Computed values

| Formula | Space group | System | Functional | Remark | Result | experiment |
|---|---|---|---|---|---|---|
| monoclinic NaHTeO4 | No. 14 | - | r²SCAN | doubtful | hole conductivity effective mass (directional harmonic mean) 4.832 m₀ | - |
| hexagonal close-packed Zn | - | biaxial ε∥ = +2.25%, (11-20) plane | vdW-DF | - | electronic density of states near the Fermi level (within about 0.2 eV) 0.231 states/eV per atom; Fermi-surface average of vF 12.88 10⁵ m/s; average in-plane stress (σxx + σyy)/2 (tensile > 0) 3.963 GPa | - |
| tetragonal BiLiO2 | No. 99 | +4.5% biaxial strain in (100), no Poisson relaxation | PBE+D3(BJ) | - | energy relative to the unstrained structure 13.27 meV atom⁻¹; average in-plane stress (σxx + σyy)/2 (tensile > 0) 3.433 GPa | - |
| monoclinic Ti4S7Te | No. 6 | biaxial ε∥ = +2%, (001) plane | PBE+D3(BJ) | - | d_max from Ti to its first coordination shell 2.533 angstrom; strain perpendicular to the (001) plane -1.825 % | - |
| rhombohedral Bi2Te2Se | No. 160 | [1-100] axis strained uniaxially by -0.8% | PBE+D3(BJ) | - | calculated Eg^dir 0.381 eV | Bi2Te2Se (R-3m): band gap = 0.3 eV (n-type) |
| hexagonal AlIn2ScO6 | No. 187 | - | r²SCAN | - | ΔEf -2.64 eV per atom | - |
| rhombohedral Al2O3 | No. 160 | [0001] axis strained uniaxially by +2.4% | GGA-PBEsol | - | calculated Eg^dir 4.089 eV | unstrained Al2O3 (R-3c): band gap = 8.8 eV |
| tetragonal AuSrSi3 | No. 107 | - | r²SCAN | - | mean atomic volume 19.5 Å³/atom | - |
| cubic Al4PAs3 | No. 215 | uniaxial ε_[001] = +2%, ε⊥ = 0 | GGA-PBEsol | doubtful | static dielectric constant 11.5 | - |
| trigonal Ge7Sn | No. 156 | - | GFN1-xTB (tight binding) | - | mean atomic volume 25.2 Å³/atom | - |
| orthorhombic GeS | No. 62 | - | rev-vdW-DF2 | - | cell parameter a 10.57 angstrom; b lattice parameter 3.685 angstrom; unit-cell parameter c 4.278 angstrom; ρ 4.175 g/cm^3; average nearest-neighbour interatomic distance 2.460 angstrom; shortest center-to-vertex distance in the Ge coordination polyhedron 2.460 angstrom | a = 10.47, b = 3.64, c = 4.3 Å (295 K, on the paper's own axes), density = 4.24 g/cm³ (orthorhombic, single crystal, calculated from X-ray cell) |
| rhombohedral Al3ScZn2O8 | No. 166 | - | GGA-PBEsol | - | elastic constant C13 108.5 GPa; elastic constant C33 377.0 GPa; elastic constant C44 82.28 GPa; ν (Hill average) 0.284; longitudinal wave velocity of the polycrystalline aggregate 8.287 km/s; transverse acoustic velocity vT in polycrystalline form 4.550 km/s | - |
| tetragonal ZrZn4Sb2As2 | No. 123 | biaxial ε∥ = -1.5%, (001) plane | r²SCAN | doubtful | energy relative to the unstrained structure 3.686 meV atom⁻¹ | - |
| CsRbSn2I6 | P4/mmm | - | GGA-PBEsol | - | mean atomic volume 46.6 Å³/atom | - |
| hexagonal ZnMnSe2 | No. 187 | - | MACE-MPA-0 (machine-learned potential) | - | elastic constant C44 20.46 GPa; ν (Hill average) 0.385; longitudinal wave velocity of the polycrystalline aggregate 3.735 km/s; transverse acoustic velocity vT in polycrystalline form 1.616 km/s; Debye temperature from elastic constants 189.2 K | - |
| orthorhombic NiPt2Ge2 | No. 38 | P = 2.5 GPa | GGA-PBE | - | cell parameter a 7.514 angstrom; b lattice parameter 3.422 angstrom; unit-cell parameter c 11.90 angstrom; ρ 12.90 g/cm^3; average nearest-neighbour interatomic distance 2.488 angstrom | - |
| trigonal TiO2 | No. 154 | [1-100] axis strained uniaxially by -0.8% | GGA-PBEsol | - | calculated electronic band gap 3.39 eV | unstrained TiO2 (phase not stated): band gap = 3.03 eV (0 K) |
| HfTa2Nb2N5 | R-3m | - | vdW-DF-cx | - | ΔEf -1.50 eV per atom | - |
| rhombohedral Sn2Cd4SiGeO12 | No. 148 | - | RPBE | - | effective mass of electrons 0.17 m₀ | - |
| trigonal Mn2YbSb2 | No. 164 | - | SevenNet-l3i5 (machine-learned potential) | - | mean atomic volume 26.1 Å³/atom | volume = 26.35 Å³/atom (diffraction) |
| cubic NaK2AsCl6 | No. 225 | P = 1 GPa | HSE06@PBE | - | calculated electronic band gap 4.03 eV | - |
| wurtzite ZnS | - | - | PET-OMat-S (machine-learned potential) | - | mean atomic volume 20.2 Å³/atom | volume = 19.81 Å³/atom (diffraction) |
| L12 Ni3Fe | Pm-3m | - | GGA-PBE | - | electronic density of states near the Fermi level (within about 0.2 eV) 0.720 states/eV per atom; near-EF spin polarization -58.09 %; max. atomic spin moment ms 3.118 μB | ordered moment = 2.97 μB (Cu3Au type, for Fe, ordered, neutron diffraction) |
| hexagonal TiGeC2 | No. 186 | - | GGA-PBEsol | - | calculated electronic band gap 1.14 eV | - |
| cubic SrHfO3 | Pm-3m | - | GGA-PBEsol | without LO-TO splitting | highest optical phonon frequency at Γ 589 cm^-1 | - |
| tetragonal AlB3N4 | No. 115 | biaxial ε∥ = +1.5%, (110) plane | LDA | - | mean atomic volume 6.9 Å³/atom | - |
| cubic Al3Ir | No. 221 | - | GGA-PBE | - | electronic density of states near the Fermi level (within about 0.2 eV) 0.268 states/eV per atom; Fermi-surface average of vF 9.380 10⁵ m/s | - |
| hexagonal TiWTaN3 | No. 190 | - | r²SCAN | doubtful: it includes the strain energy of another functional's geometry | E − E(P-6 ordering) -9.848 meV atom⁻¹ | - |
| BiFeO3 | P4mm | +1.6% biaxial strain in the (001) plane | rev-vdW-DF2 | - | effective mass of electrons 1.95 m₀ | - |
| K3Na2Cl5 | Immm | +1% uniaxial strain along [010] | PET-MAD-S 1.6 (machine-learned potential) | - | energy relative to the unstrained structure 0.393 meV atom⁻¹; uniaxial stress (+ tensile, − compressive) 0.444 GPa | - |
| cubic InB3As4 | No. 215 | - | r²SCAN | - | mean atomic volume 17.1 Å³/atom | - |
| YB6 | Pm-3m | - | LDA | - | mean atomic volume 9.4 Å³/atom | - |